Simulation summary

With GGA-PBE, we obtain for the (100) facet of ZrTiN2 [Pmmn] (9.3 Å thin film) a mean distance to the nearest neighbour of 2.090 Å, a distance between the film's outermost nuclei of 7.833 Å and a shortest distance between two atoms of 1.980 Å.

Calculations on HfNb5N6 [P-6m2] with GGA-PBEsol yield a density of states within about 0.4 eV of the Fermi level of 0.241 states/eV per atom.

Calculations on Pt2Ni2SiGe3 [I4mm] with PET-OMat-S (machine-learned potential) yield a volume of 14.6 Å³ per atom.

Calculations on a neutral Cu interstitial in GeSiC2 [R3m] (28-atom cell, from the pure elements) with LDA (remark: doubtful: it includes the strain energy of another functional's geometry) yield a defect formation energy of 3.84 eV.

Calculations on a Nb_{Ti} center in TiMoS3Se [P3m1] (1 in every 4 substituted) with LDA (remark: doubtful: it includes the strain energy of another functional's geometry) yield a substitution energy of 0.59 eV.

Calculations on the (111) facet of α-lithia (5.3 Å thin film) with HSE06@PBE yield an ionization potential of 5.15 eV.

Calculations on MgZn3O4 [Pm-3m] with vdW-DF-cx yield a volume of 9.8 Å³ per atom.

With PBE+D3(BJ), we obtain for NaAg2SbS4 [I-42m] a mean electron mass of 0.16 electron masses.

Calculations on the (11-20) facet of SnSiC2 [R3m] (10.0 Å thin film) with HSE06@PBE yield an electron affinity of 4.41 eV.

With GGA-PBE, we obtain for KPd2O3 [R-3m] a lattice constant a of 6.228 Å, a lattice constant c of 18.56 Å, a density of 4.793 g/cm³, a mean distance to the nearest neighbour of 2.163 Å and a mean distance from K to its 6 nearest neighbours of 2.757 Å. In the lab, it shows a = 6.073, c = 18.777 Å (293 K, diffraction).

Calculations on Ta2W3Ge5Si5 [Cm] with GGA-PBEsol yield a lattice constant a of 8.098 Å, a lattice constant b of 4.644 Å and a lattice constant c of 12.26 Å.

Calculations on a neutral H_{i} center in monoclinic sodium hydroxide (24 atoms per supercell) with LDA (remark: doubtful) yield a net spin moment of the cell of 0.000 μB and a largest spin moment on one atom of 0.000 μB.

Calculations on a 2D form of GeBiSbTe4 [R3m] (layer number N = 1) with r2SCAN+rVV10 yield a calculated smallest direct gap of 0.696 eV. In experiments on bulk GeBiSbTe4 (trigonal, R-3m), the band gap is 0.2 eV.

Calculations on the (11-20) facet of CSi3 [P3m1] (5.0 Å thin film) with GGA-PBEsol yield a density of states within about 0.2 eV of the Fermi level of 0.432 states/eV per atom.

Calculations on Ge substituting for Si (site 3 of 4) in ZrPt3Si4 [Pm] (1 in 16) with r²SCAN yield a density of states within about 0.4 eV of the Fermi level of 0.420 states/eV per atom.

Calculations on the (11-20) facet of wurtzite zinc(II) selenide [P6_3mc] (8.1 Å thin film) with HSE06@PBE yield an electron affinity of 3.56 eV. Measurements on ZnSe (F-43m) find an electron affinity of 4.09 eV (approximate value).

With GGA-PBEsol, we obtain for a neutral V_{Zn} center in Zn2SSe [P-4m2] (32 atoms per supercell) a mean outward shift of the defect site's first shell of neighbours of -0.122 Å and a largest shift of a host atom of 0.207 Å.

Calculations on the (11-20) surface of Al2CS [R3m] (3.5 Å film) with GGA-PBE yield an electron affinity of 3.05 eV.

Calculations on In2AlNAs2 [Imm2] with GGA-PBE yield a lattice constant a of 3.849 Å, a lattice constant b of 4.093 Å, a lattice constant c of 16.66 Å, a density of 5.321 g/cm³, a mean distance to the nearest neighbour of 2.352 Å and a shortest distance between two atoms of 2.060 Å.

Calculations on cubic double perovskite Ba2ScTaO6 with GGA-PBEsol yield a volume of 13.9 Å³ per atom.

With HSE03, we obtain for ZrSi3O8 [Fmm2] a calculated band gap of 6.13 eV.

Calculations on a neutral V_{O} center (site 4 of 8) in Ba4FeNiO8 [Pc] (28 atoms per supercell) with GGA-PBE yield a density of states within about 0.4 eV of the Fermi level of 0.244 states/eV per atom, a spin polarisation near the Fermi level of -0.94 %, a net spin moment of the cell of 13.15 μB and a largest spin moment on one atom of 2.518 μB.

Calculations on the (110) facet of CoPdNi [I4mm] (9.2 Å thin film) with GGA-PBEsol yield a surface energy of 2.27 J/m².

Calculations on the (110) facet of Fe2Co3Ga [P4/mmm] (4.0 Å thin film) with PET-OMat-S (machine-learned potential) yield a surface energy of 1.90 J/m².